Relaxed structures from a DFT study of ZnTe (F-43m) with As on 3.12% of the Te sites (5.6×10²⁰ cm⁻³); periodic array of neutral dopants, at the undoped r2SCAN+rVV10 lattice

They can include metastable forms, forms that only their symmetry keeps from distorting, and reference structures, such as a clean host or a free molecule. Many lattices were held, and may come from another functional.

A doped cell (1 As, 31 Te and 32 Zn atoms), relaxed in r2SCAN on the undoped crystal's lattice:
64
Lattice="12.1628 0 0 0 12.1628 0 0 0 12.1628" pbc="T T T"
Te 1.524 1.523 1.519
Te 7.603 1.523 1.52
Te 4.562 4.561 1.518
Te 10.649 4.56 1.519
Te 1.523 7.603 1.519
Te 7.605 7.604 1.519
Te 4.561 10.648 1.519
Te 10.648 10.648 1.519
Zn 9.129 6.08 3.044
Zn 6.082 9.128 3.044
Zn 3.041 0.003 3.058
Zn 9.139 0.014 3.054
Zn 0.006 3.042 3.058
Zn 6.069 3.031 3.054
Zn 3.032 6.069 3.054
Zn 0.015 9.139 3.053
Te 4.537 1.537 4.585
Te 10.67 1.509 4.585
Te 1.538 4.537 4.586
Te 7.604 4.559 4.564
Te 4.561 7.603 4.563
Te 10.649 7.604 4.563
Te 7.605 10.649 4.565
Te 1.508 10.671 4.587
Zn 6.064 0.005 6.081
Zn 9.144 3.042 6.083
Zn 0.005 6.065 6.082
Zn 6.069 6.068 6.092
Zn 3.043 9.142 6.08
Zn 9.138 9.137 6.091
Zn 0.134 0.136 6.215
Zn 2.906 2.906 6.217
As 1.521 1.519 7.602
Te 7.603 1.523 7.6
Te 4.538 4.537 7.585
Te 10.671 4.539 7.616
Te 1.523 7.604 7.601
Te 7.603 7.604 7.6
Te 4.538 10.669 7.615
Te 10.668 10.669 7.587
Zn 2.908 0.134 8.987
Zn 0.136 2.907 8.987
Zn 9.142 0.006 9.12
Zn 6.064 3.041 9.119
Zn 3.042 6.064 9.118
Zn 9.138 6.07 9.109
Zn 0.004 9.142 9.119
Zn 6.07 9.139 9.108
Te 4.537 1.507 10.615
Te 10.67 1.537 10.617
Te 1.509 4.536 10.615
Te 7.605 4.559 10.637
Te 4.56 7.606 10.636
Te 10.648 7.603 10.638
Te 7.602 10.648 10.637
Te 1.537 10.67 10.616
Zn 0.005 0.004 12.144
Zn 6.07 0.014 12.147
Zn 3.044 3.042 12.143
Zn 9.138 3.033 12.148
Zn 0.014 6.069 12.147
Zn 3.033 9.139 12.147
Zn 6.082 6.082 12.155
Zn 9.127 9.129 12.157
